Volume, by material and method

C4H4CuO6 (P21212): experiment: 8.75 Å³/atom (200 K, diffraction) | calculated: r2SCAN+rVV10 8.57 Å³/atom
wurtzite CuCl (P63mc): experiment: 21.25 Å³/atom (diffraction) | calculated: GGA-PBEsol 18.57 Å³/atom; r²SCAN 19.22 Å³/atom; LDA 18.01 Å³/atom
C9H4BrN3S2 (P21/c): experiment: 13.59 Å³/atom (293 K, diffraction) | calculated: r2SCAN+D3(BJ) 12.95 Å³/atom; HSE06+D3 13.6 Å³/atom; rVV10 12.86 Å³/atom
PbFeO(BO3) (Pnma): experiment: 12.39 Å³/atom (293 K, diffraction) | calculated: LDA 10.62 Å³/atom; r²SCAN 12.63 Å³/atom; GGA-PBE 13.05 Å³/atom
K3Nd3P4S16 (C2/c): experiment: 26.52 Å³/atom (220 K, diffraction) | calculated: r2SCAN+rVV10 26.56 Å³/atom
La3IrBr3 (I4132): experiment: 32.22 Å³/atom (293 K, diffraction) | calculated: r2SCAN+rVV10 31.74 Å³/atom
Cs3OCl (Pnma): experiment: 34.30 Å³/atom (diffraction) | calculated: GGA-PBE 36.75 Å³/atom; r²SCAN 34.73 Å³/atom; r2SCAN+rVV10 33.25 Å³/atom
roterbärite (BiCuPdSe3): experiment: 22.66 Å³/atom (diffraction) | calculated: r²SCAN 23.11 Å³/atom; GGA-PBEsol 21.94 Å³/atom; HSE06 23.63 Å³/atom
AlMo4S8 (R3m): experiment: 17.63 Å³/atom (diffraction) | calculated: r²SCAN 18.02 Å³/atom
hexagonal CsCdCl3: experiment: 29.21 Å³/atom (diffraction) | calculated: r2SCAN+rVV10 28.9 Å³/atom
C12H8F12I2N2 (P-1): experiment: 12.85 Å³/atom (90 K, diffraction) | calculated: r2SCAN+rVV10 12.22 Å³/atom
alpha-LuAlB4: experiment: 9.80 Å³/atom (diffraction); 9.88 Å³/atom (299 K, diffraction) | calculated: r²SCAN 9.76 Å³/atom